Computed values

1. VSrCs₂F₆ (Fm-3m): a learned potential, quasi-harmonic to first order, on a structure that the potential relaxed and DFT didn't axial thermal expansivity (1/c)(dc/dT) at 300 K from an ML potential 15.0 ppm/°C
2. Au₃Lu₃Sb₄ (I-43d): a learned potential, quasi-harmonic to first order, on a structure that the potential relaxed and DFT didn't axial thermal expansivity (1/c)(dc/dT) at 300 K from an ML potential 11.4 ppm/°C
3. CuCo₄Sc₃ (Im-3m): a learned potential, quasi-harmonic to first order, on a structure that the potential relaxed and DFT didn't axial thermal expansivity (1/c)(dc/dT) at 300 K from an ML potential 12.7 ppm/°C
4. BN (Imm2): a learned potential, quasi-harmonic to first order, on a structure that the potential relaxed and DFT didn't axial thermal expansivity (1/c)(dc/dT) at 300 K from an ML potential 2.2 ppm/°C; vs measured: BN (hexagonal layered (h-BN), P63/mmc): linear thermal expansion coefficient = 38 10⁻⁶/K (along c, 300 K, synchrotron x-ray diffraction)
5. YCoC (P42/mmc): a learned potential, quasi-harmonic to first order, on a structure that the potential relaxed and DFT didn't axial thermal expansivity (1/c)(dc/dT) at 300 K from an ML potential 10.9 ppm/°C
6. Ga₈Fe₁₅Sc₆ (Fm-3m): a learned potential, quasi-harmonic to first order, on a structure that the potential relaxed and DFT didn't axial thermal expansivity (1/c)(dc/dT) at 300 K from an ML potential 16.0 ppm/°C
7. ScGa3S6 (P-31c): a learned potential, quasi-harmonic to first order, on a structure that the potential relaxed and DFT didn't axial thermal expansivity (1/c)(dc/dT) at 300 K from an ML potential 3.2 ppm/°C